Calculated properties

* Li<sub>2</sub>SrAsH (space group Cmcm, #63): r²SCAN V/N 17.2 Å³/atom
* AuCuF<sub>6</sub> (space group P2<sub>1</sub>/c, #14): r²SCAN V/N 14.2 Å³/atom
* Cd<sub>3</sub>Zn<sub>2</sub>Te<sub>4</sub>Se (space group Cm, #8): GGA-PBEsol V/N 30.2 Å³/atom
* Po (space group R-3m): LDA (remark: doubtful) V/N 35.7 Å³/atom [lab value: volume = 36.61 Å³/atom (diffraction)]
* Mg<sub>4</sub>PdPtCu<sub>6</sub> (space group R-3m, #166): PET-OMat-S (machine-learned potential) V/N 15.0 Å³/atom
* Sc<sub>3</sub>Zr (space group Pmmn, #59): LDA V/N 22.1 Å³/atom
* ZrPd<sub>3</sub> (space group I4/mmm, #139): r²SCAN V/N 16.2 Å³/atom [lab value: ZrPd3 (P63/mmc): volume = 15.74 Å³/atom (diffraction)]
* NiPt<sub>2</sub>AgCu<sub>4</sub> (space group Pmm2, #25): GGA-PBEsol V/N 12.9 Å³/atom
* MgGa<sub>2</sub>GeN<sub>4</sub> (space group Amm2, #38): GGA-PBEsol V/N 11.7 Å³/atom
* V<sub>4</sub>Nb<sub>2</sub>MoWTe<sub>16</sub> (space group Amm2, #38): r²SCAN+rVV10 V/N 26.2 Å³/atom
* Sm<sub>2</sub>S<sub>3</sub> (space group Pnma, #62): GGA-PBEsol V/N 21.7 Å³/atom
* IrSbAs (space group P2<sub>1</sub>/c, #14): SevenNet-0 (machine-learned potential) V/N 20.3 Å³/atom
* Zn2TaNb3N8 (space group R-3m): r²SCAN V/N 11.8 Å³/atom
* Al<sub>2</sub>BAs<sub>3</sub> (space group Imm2, #44): GGA-PBEsol V/N 19.5 Å³/atom
* La<sub>2</sub>Pt<sub>6</sub>Zn (space group P-3m1, #164): PET-OMAD-S (machine-learned potential) V/N 18.6 Å³/atom
* CsKPdH2 (space group I4mm): GGA-PBEsol V/N 23.3 Å³/atom